1. indium gallium phosphide (InGaP₂) (P3m1): PBE+D3(BJ) volume 23.0 A^3/atom
2. 3R-AgNiO2 (R-3m): PBE net magnetization 0.24 μB/atom
3. MgRuSn₄ intermetallic (I4/mcm), +2.4% biaxial strain in the (001) plane: PBE volume 23.1 A^3/atom [observed: unstrained MgRuSn4 (I4/mcm): volume 21.21 Å³/atom (diffraction)]
4. iron nickel oxide (FeNiO₂) (P4/mmm), -1.5% biaxial strain in the (001) plane: PBEsol D(E) averaged from about 0.2 eV below to about 0.2 eV above EF 1.020 states/eV per atom, mean carrier speed at the Fermi energy 1.911 10⁵ m/s, spin polarization ratio near the Fermi energy -55.43 %, largest atomic spin magnetic moment 3.717 Bohr magnetons, strain-induced change in total energy 2.670 meV/atom, average in-plane stress (tensile positive) -3.012 GPa